{"formula": "VCuAl", "sg": "P4/nmm, no. 129", "case": "(100) biaxial strain, ε = -1.5%", "xc": "PBEsol", "volume [Å³ per atom]": 12.9}
{"formula": "Mn4C", "sg": "Pm-3m, no. 221", "xc": "SevenNet-l3i5 (machine-learned potential)", "volume [Å³ per atom]": 10.7}
{"formula": "Cs2PdHgBr6", "sg": "I4/mmm, no. 139", "case": "-1% [100] uniaxial strain", "xc": "PBEsol", "volume [Å³ per atom]": 32.7}
{"formula": "TlSe-type In0.5Ga0.5Se", "sg": "I4/mcm, no. 140", "case": "(001) biaxial strain, ε = +2.4%", "xc": "PET-OMat-S (machine-learned potential)", "volume [Å³ per atom]": 27.9}
{"formula": "Fe5CoNi", "sg": "Cm, no. 8", "case": "(100) biaxial strain, ε = -1.5%", "xc": "MEAM (force field)", "volume [Å³ per atom]": 11.5}
{"formula": "lead dioxide (PbO2)", "sg": "I41/amd, no. 141", "case": "(100) biaxial strain, ε = +2%", "xc": "WC", "volume [Å³ per atom]": 17.4, "observed": "unstrained PbO2 (P42/mnm): volume = 13.88 Å³/atom (diffraction)"}
{"formula": "D019 V3Sn", "sg": "P63/mmc", "xc": "LDA", "volume [Å³ per atom]": 14.7, "observed": "volume = 15.99 Å³/atom (diffraction)"}
{"formula": "HfSnSe4", "sg": "P-3m1, no. 164", "xc": "rev-vdW-DF2", "volume [Å³ per atom]": 25.7}